DFT results

L10 CoPt, no spin; rSCAN; density of states N(E) averaged over approximately EF ± 0.4 eV: 1.983 states/eV per atom
NiAl (nickel monoaluminide) [C2/m], -1% biaxial strain in the (010) plane; DFT-r2SCAN; distance from nickel to the furthest atom in its first coordination sphere: 2.728 Å; perpendicular strain ε⊥ along the (010) normal: 0.953 %
TaWC2 [P4/mmm], +1.2% biaxial strain in the (100) plane; DFT-r2SCAN; unit cell dimension c: 4.484 Å; crystallographic density Dx: 14.75 g/cm³; average nearest-neighbor distance ⟨dNN⟩: 2.209 Å; minimum first-shell distance around C: 2.209 Å; distance from carbon to the furthest atom in its first coordination sphere: 2.242 Å; perpendicular strain ε⊥ along the (100) normal: -0.867 %
La2Mn2O3Se2 [I4/mmm], -3% uniaxial strain along [100], other dimensions held; DFT-r2SCAN; total magnetic moment per atom: 0.00 Bohr magnetons per atom
AlCuNi [P3m1], +3.6% biaxial strain in the (10-10) plane, other dimensions held; DFT-PBEsol; electronic DOS g(EF): 0.525 states/eV per atom; average band velocity magnitude at EF: 5.057 10⁵ m/s; E_strained − E_unstrained: 31.09 meV/atom; mean biaxial stress (tension positive): 10.55 GPa
FeMn2PtZn4 [Pmmm], +2% uniaxial strain along [100]; PET-OMat-S (machine-learned potential); cell volume per atom: 13.9 Å³ per atom
Hf2Zr3Ti3N8 [P2/m], -4.5% biaxial strain in the (001) plane; DFT-PBEsol; lattice parameter a: 5.959 Å; length of lattice vector b: 2.989 Å; unit cell dimension c: 9.014 Å; crystallographic density Dx: 9.168 g/cm³; average nearest-neighbor distance ⟨dNN⟩: 2.086 Å; minimum first-shell distance around N: 2.042 Å
Mg2AlGa3O8 [R-3m]; SevenNet-l3i5 (machine-learned potential); polycrystalline shear modulus in the Voigt-Reuss-Hill approximation: 75.41 GPa; E_Hill: 196.4 GPa; elastic stiffness c11: 289.4 GPa; elastic stiffness c12: 118.4 GPa; elastic stiffness c13: 92.54 GPa; elastic stiffness c33: 304.9 GPa
ordered In0.5Ga0.5S, two-dimensional crystal, on the lattice of InGaSe2; DFT (LDA) (remark: doubtful); IP: 6.39 eV
CoFe2Pt5 [P4/mmm]; DFT-PBEsol (remark: doubtful); density of states N(E) averaged over approximately EF ± 0.2 eV: 0.771 states/eV per atom
GeO6Sr2V [P-3m1]; DFT-PBEsol (remark: without LO-TO splitting); highest phonon wavenumber at q = 0 (without LO–TO splitting): 664 cm^-1
Ge2SSe [P21/m]; DFT-r2SCAN; calculated Eg^dir: 1.265 eV [lab value: Ge2SSe (alloy, Pnma): smallest direct gap = 1.38 eV (polarised absorption and photoreflectance)]
ordered In0.5Al0.5N [Pmc21], +0.8% biaxial strain in the (001) plane; DFT-PBE; lattice parameter a: 3.348 Å; length of lattice vector b: 5.863 Å; unit cell dimension c: 5.398 Å; crystallographic density Dx: 5.322 g/cm³; average nearest-neighbor distance ⟨dNN⟩: 1.980 Å; minimum first-shell distance around Al: 1.902 Å
HgMg2STe3Zn [Pmm2], +1% biaxial strain in the (001) plane, other dimensions held; DFT (LDA); electron effective mass: 0.10 m0
Co3MgO4 [Cm]; DFT-PBE; total magnetic moment per atom: 1.12 Bohr magnetons per atom
ordered Al0.75In0.25As [P-43m]; DFT-r2SCAN; calculated Eg^dir: 1.886 eV
half-Heusler BiCoZr, -1% uniaxial strain along [001]; GW (G0W0 from PBEsol); calculated Eg^dir: 1.822 eV
Cu2GaInO4 [P-6m2], +1.5% uniaxial strain along [0001]; DFT-PBE; cell volume per atom: 12.8 Å³ per atom
Cd2Cu2S3Se [Cm]; SevenNet-l3i5 (machine-learned potential); cell volume per atom: 22.5 Å³ per atom
GdGa3B3 [R3m]; DFT-PBEsol; lattice parameter a: 7.531 Å; unit cell dimension c: 7.224 Å; crystallographic density Dx: 5.600 g/cm³; average nearest-neighbor distance ⟨dNN⟩: 1.965 Å
Cr2N (dichromium nitride) [P-31m], on the lattice of Ta2N; DFT-r2SCAN; density of states N(E) averaged over approximately EF ± 0.2 eV: 0.967 states/eV per atom; electron spin polarization in an energy window around EF: 43.84 %; largest on-site spin moment: 2.075 μB
hcp thallium metal, at 4.5 GPa; DFT-PBEsol; density of states N(E) averaged over approximately EF ± 0.2 eV: 0.410 states/eV per atom; average band velocity magnitude at EF: 11.72 10⁵ m/s
C2SiTi [P3m1]; MACE-MPA-0 (machine-learned potential); enthalpy of formation: -0.16 eV atom⁻¹
NbS8TaW2 [P1], -3% biaxial strain in the (100) plane; PBE+D3(BJ) (remark: doubtful: it relaxed to a cell whose proportions differ from the given one's by over 8%); density of states N(E) averaged over approximately EF ± 0.4 eV: 0.433 states/eV per atom; E_strained − E_unstrained: 28.37 meV/atom; mean biaxial stress (tension positive): -8.684 GPa
K2NbO6Ta [R3m], +0.75% biaxial strain in the (0001) plane; DFT-r2SCAN (remark: doubtful); harmonic average of the effective mass of holes over crystal directions: 1.634 m0
GeNi2Ti [Pmmn]; MACE-MPA-0 (machine-learned potential) (remark: without LO-TO splitting); highest phonon wavenumber at q = 0 (without LO–TO splitting): 272 cm^-1
Mg2SnO3 [P-3m1]; DFT-PBEsol; electron effective mass: 0.44 m0
S2Sn3 [P21/m]; DFT-PBE; average S-site bond length (5 nearest neighbors): 2.861 Å
AlGa2In2N5 [I-4m2]; DFT-PBE; crystallographic density Dx: 5.900 g/cm³; average nearest-neighbor distance ⟨dNN⟩: 2.021 Å
ScTaO4 (scandium tantalate) [Cmc21]; DFT-PBEsol (remark: doubtful); electron effective mass: 2.06 m0
Co2Ni3Si10 [Immm], -1% biaxial strain in the (001) plane; DFT-PBEsol; density of states N(E) averaged over approximately EF ± 0.4 eV: 0.172 states/eV per atom; E_strained − E_unstrained: 2.939 meV/atom; mean biaxial stress (tension positive): -3.621 GPa
MoSi6W2 [C222], +2% biaxial strain in the (001) plane; PET-OMAD-S (machine-learned potential); E_strained − E_unstrained: 11.61 meV/atom; mean biaxial stress (tension positive): 6.701 GPa